Computed values

- Y2Sc2InN5 (R3m), -2.25% uniaxial strain along [0001], other dimensions held: DFT-PBEsol mean distance to the nearest neighbour 2.297 Å, shortest distance from Y to its first shell of neighbours 2.341 Å, longest distance from Y to its first shell of neighbours 2.382 Å
- Zn₃SeTe₂ (I-4m2): DFT (LDA) (remark: without LO-TO splitting) highest zone-center phonon 212 cm-1
- Al₂PAs (R3m), +1.5% uniaxial deformation along [0001]: GFN1-xTB (tight binding) volume 22 Å³/atom
- Li6O2ClBr (P4/mmm), +2% biaxial strain in the (001) plane: HSE06@PBE calculated band gap 6.1 eV
- La₂YLuO₆ (P3m1), (0001) biaxial strain, ε∥ = -2.25%, ε⊥ = 0: DFT-PBEsol mean distance to the nearest neighbour 2.258 Å, shortest distance from Lu to its first shell of neighbours 2.124 Å, longest distance from Lu to its first shell of neighbours 2.159 Å
- Ga4TeSeS2 (P3m1), +2% uniaxial strain along [1-100], other dimensions held: PBE+D3(BJ) energy relative to the unstrained cell 2.539 meV/atom, uniaxial stress, positive in tension 1.768 GPa
- Ge3Si5 (Cm), +1.5% uniaxial strain along [100], other dimensions held: DFT-PBEsol mean distance to the nearest neighbour 2.386 Å, shortest distance from Si to its first shell of neighbours 2.375 Å, longest distance from Si to its first shell of neighbours 2.425 Å
- Ba₂FeSnO₆ (P4/mmm), -2.25% uniaxial deformation along [001]: DFT-PBEsol magnetic moment 0.4 μB/atom
- LaSn₂TaO₆ (C2/m): HSE06@PBE calculated band gap 2.4 eV
- CdZnSe₂ (P3m1): HSE06@PBE calculated smallest direct gap 1.603 eV [experiment: CdZnSe2 (alloy, F-43m): band gap = 2.1 eV (experimental value quoted from Adachi's 2009 compilation)]
- yttrium(III) chloride (YCl₃) (Pm-3m): PET-OMat-S (machine-learned potential) shear modulus (Hill average) 16.58 GPa, Young's modulus (Hill average) 43.11 GPa, elastic constant C11 95.55 GPa, elastic constant C12 6.13 GPa, elastic constant C44 7.26 GPa
- Hf₃V₃Al₆C₁₀ (P-3m1), -0.75% (0001) biaxial strain: MACE-MPA-0 (machine-learned potential) energy relative to the unstrained cell 2.153 meV/atom, mean in-plane stress, positive in tension -4.180 GPa
- NiClI, 2D sheet, strained +1% along both in-plane axes: DFT-r2SCAN magnetic moment 0.7 μB/atom
- PdAu (R-3m): DFT-r2SCAN mean Fermi velocity 5.479 10⁵ m/s
- tetragonal strontium stannate (I4/mcm), +2.25% uniaxial deformation along [001]: DFT-PBEsol electron effective mass 0.29 m_e
- AlB₅As₆ (P-62m): GFN1-xTB (tight binding) density of states within about 0.4 eV of the Fermi level 0.095 states/eV per atom
- Mn₃Ga (Pm-3n): PET-OMat-S (machine-learned potential) volume 12 Å³/atom
- W₂MoO₉ (P-3m1), +2.4% (11-20) biaxial strain: DFT-PBEsol strain normal to the (11-20) plane -1.837 %
- Ga₆Al₂P₇As (P3m1), +1.5% (0001) biaxial strain: GFN1-xTB (tight binding) energy relative to the unstrained cell 4.676 meV/atom, mean in-plane stress, positive in tension 2.173 GPa
- hexagonal Na3P (P63/mmc): PET-OMat-S (machine-learned potential) (remark: without LO-TO splitting) highest zone-center phonon 226 cm-1
- LaYO3 (P3m1), +2% uniaxial strain along [11-20]: DFT-PBEsol lowest optical phonon at the zone centre (negative if imaginary) 119.5 cm⁻¹, mean electronic relative permittivity 4.707, long-wavelength refractive index (mean over directions) 2.170
- Ta₄Nb₂N₃ (Cm), (001) biaxial strain, ε∥ = +2%, ε⊥ = 0: DFT-PBE calculated band gap 0.0 eV
- TaVN₂ (P-6m2), at 12 gigapascals: PET-MAD-S 1.6 (machine-learned potential) volume 9 Å³/atom
- SnGe₅Si₂ (R3m), at 4.5 gigapascals: PET-OMat-S (machine-learned potential) volume 23 Å³/atom
- Sc₂InGaO₆ (R3), +3% uniaxial deformation along [1-100]: r2SCAN+D3(BJ) volume 11 Å³/atom
- Hg₄S₃Se (Pm): PET-OMAD-S (machine-learned potential) volume 26 Å³/atom
- AgGaCl₂Br₂ (C2/m): rev-vdW-DF2 formation energy -0.9 eV/atom
- fergusonite yttrium tantalate (C2/c): RPBE (remark: doubtful: it includes the strain energy of another functional's geometry) formation energy -3.1 eV/atom [experiment: formation enthalpy = -3.571 eV/atom (powder, 298 K, oxide melt solution calorimetry)]
- Si₈CGe₇ (C2), +0.75% (001) biaxial strain: AM05 calculated band gap 0.3 eV
- AlBN₂ (Amm2): MACE-MPA-0 (machine-learned potential) (remark: doubtful: it includes the strain energy of another functional's geometry) formation energy -0.8 eV/atom
- In5P3As2 (I-4m2): DFT-r2SCAN volume 27 Å³/atom
- In₂AsSb (P-4m2): revPBE (remark: doubtful) elastic constant C13 28.67 GPa, elastic constant C33 58.08 GPa, elastic constant C44 26.51 GPa